Calculated properties

We ran PET-OMAD-S (machine-learned potential) on Mg4Sc (I4/m) (remark: without LO-TO splitting) and found that its maximum zone-center phonon frequency (no LO-TO splitting) is 253 cm^-1.

We ran SevenNet-l3i5 (machine-learned potential) on Re2W3 (R-3m) (remark: without LO-TO splitting) and found that its maximum zone-center phonon frequency (no LO-TO splitting) is 190 cm^-1.

When MgSiNi3 (Pm-3m) is calculated with DFT-LDA (remark: without LO-TO splitting), the maximum zone-center phonon frequency (no LO-TO splitting) is 566 cm^-1.

When alpha-quartz silicon dioxide (P3_121) (-1.2% biaxial strain in the (0001) plane) is calculated with GGA-PBEsol (remark: without LO-TO splitting), the maximum zone-center phonon frequency (no LO-TO splitting) is 1137 cm^-1. Experiment gives unstrained SiO2 (P3221) a highest zone-centre phonon of 1157 cm⁻¹ (1.5 K, infrared reflectivity fit).

We ran SevenNet-0 (machine-learned potential) on TiZrMoN3 (I4mm) (remark: without LO-TO splitting) and found that its maximum zone-center phonon frequency (no LO-TO splitting) is 532 cm^-1.

We ran GGA-PBE on PdSe (palladium(II) selenide) (P6_3/mmc) (remark: without LO-TO splitting) and found that its maximum zone-center phonon frequency (no LO-TO splitting) is 176 cm^-1.

We ran GGA-PBEsol on w-BN (P63mc) (+2.25% shear strain between [11-20] and [0001]) (remark: without LO-TO splitting) and found that its maximum zone-center phonon frequency (no LO-TO splitting) is 1118 cm^-1. Measurements on unstrained BN (hexagonal, AA' stacking, P63/mmc) find a highest zone-centre phonon of 1367 cm⁻¹ (infrared spectroscopy).

We ran r²SCAN on 2H-elemental silver (-0.5% biaxial strain in the (0001) plane) (remark: without LO-TO splitting) and found that its maximum zone-center phonon frequency (no LO-TO splitting) is 166 cm^-1.

We ran GGA-PBEsol on SnPb2S2Se (P-3m1) (remark: without LO-TO splitting) and found that its maximum zone-center phonon frequency (no LO-TO splitting) is 223 cm^-1.

We ran GGA-PBEsol on MgZnO2 (P-6m2) (+1% biaxial strain in the (0001) plane) (remark: without LO-TO splitting) and found that its maximum zone-center phonon frequency (no LO-TO splitting) is 496 cm^-1.

We ran GGA-PBEsol on Sr2PI (R-3m) (remark: without LO-TO splitting) and found that its maximum zone-center phonon frequency (no LO-TO splitting) is 224 cm^-1.

When alpha-gallium(III) nitride is calculated with GGA-PBEsol (remark: without LO-TO splitting), the maximum zone-center phonon frequency (no LO-TO splitting) is 677 cm^-1. Experiment gives GaN (P63mc) a highest zone-centre phonon of 692 cm⁻¹ (300 K, inelastic x-ray scattering).

We ran PET-OMAD-S (machine-learned potential) on SiC (silicon carbide) (P3m1) (remark: without LO-TO splitting) and found that its maximum zone-center phonon frequency (no LO-TO splitting) is 956 cm^-1. As measured, SiC (3C (zinc blende), F-43m) has a highest zone-centre phonon of 797.5 cm⁻¹ (292 K, FTIR reflectance).

When pyrite-type RuS2 (Pa-3) is calculated with GGA-PBEsol (remark: without LO-TO splitting), the maximum zone-center phonon frequency (no LO-TO splitting) is 438 cm^-1.

We ran GGA-PBEsol on Sr2NCl (strontium nitride chloride) (R-3m) (remark: without LO-TO splitting) and found that its maximum zone-center phonon frequency (no LO-TO splitting) is 388 cm^-1.

We ran GGA-PBEsol on GaTiY (P4/nmm) (remark: without LO-TO splitting) and found that its maximum zone-center phonon frequency (no LO-TO splitting) is 252 cm^-1.

We ran PET-MAD-S 1.6 (machine-learned potential) on TaSiC2 (R-3m) (remark: without LO-TO splitting) and found that its maximum zone-center phonon frequency (no LO-TO splitting) is 819 cm^-1.

When Zr2RuSi (P63/mmc) is calculated with r²SCAN (remark: without LO-TO splitting), the maximum zone-center phonon frequency (no LO-TO splitting) is 386 cm^-1.

We ran PET-MAD-S 1.6 (machine-learned potential) on CsCl-type AgMg (remark: without LO-TO splitting) and found that its maximum zone-center phonon frequency (no LO-TO splitting) is 206 cm^-1.

When rorisite (CaFCl) (P4/nmm) is calculated with GGA-PBEsol (remark: without LO-TO splitting), the maximum zone-center phonon frequency (no LO-TO splitting) is 339 cm^-1.

We ran GGA-PBEsol on VZrC (R3m) (remark: without LO-TO splitting) and found that its maximum zone-center phonon frequency (no LO-TO splitting) is 620 cm^-1.

We ran Stillinger-Weber (force field) on Hg3STe2 (I-4m2) (remark: without LO-TO splitting) and found that its maximum zone-center phonon frequency (no LO-TO splitting) is 327 cm^-1.

When antifluorite disodium oxide (-1% uniaxial strain along [001]) is calculated with GGA-PBEsol (remark: without LO-TO splitting), the maximum zone-center phonon frequency (no LO-TO splitting) is 286 cm^-1.

When B2NP (P-4m2) is calculated with PET-OMAD-S (machine-learned potential) (remark: without LO-TO splitting), the maximum zone-center phonon frequency (no LO-TO splitting) is 910 cm^-1.